With HSE06, we obtain for C6H18N4O6 [P21/c] a calculated band gap of 5.67 eV.
Calculations on Na2AgPaBr8 [P2/m] with HSE06 yield a calculated band gap of 2.02 eV.
With HSE06, we obtain for Ba4NiTc2O12 [R-3m] a calculated band gap of 2.34 eV.
Calculations on CuAu-ordered GaAlAs2 [P-4m2] with GW (G₀W₀@r2SCAN) yield a calculated band gap of 2.09 eV.
With HSE06, we obtain for IrSi3P3 [P21] a calculated band gap of 2.03 eV. As measured, IrSi3P3 (Cm) has a smallest direct gap of 1.8 eV (powder, diffuse reflectance).
Calculations on CsRbAuAs [P21/m] with HSE06 yield a calculated band gap of 1.39 eV.
Calculations on YCo2Ga [R-3m] with r2SCAN yield a calculated band gap of 0.00 eV.
Calculations on CsNaPuF6 [P-31c] with r2SCAN yield a calculated band gap of 1.61 eV.
Calculations on CaSi2B2O8 [P-1] with GW (G₀W₀@r2SCAN) yield a calculated band gap of 9.76 eV.
Calculations on schuetteite (Hg3O2(SO4)) [P3121] with HSE06 yield a calculated band gap of 2.16 eV.
With r2SCAN, we obtain for Ag5HgSbO6 [P-31c] a calculated band gap of 0.00 eV.
Calculations on Ba2SrBi6Ta6O27 [Immm] with HSE06 yield a calculated band gap of 3.58 eV.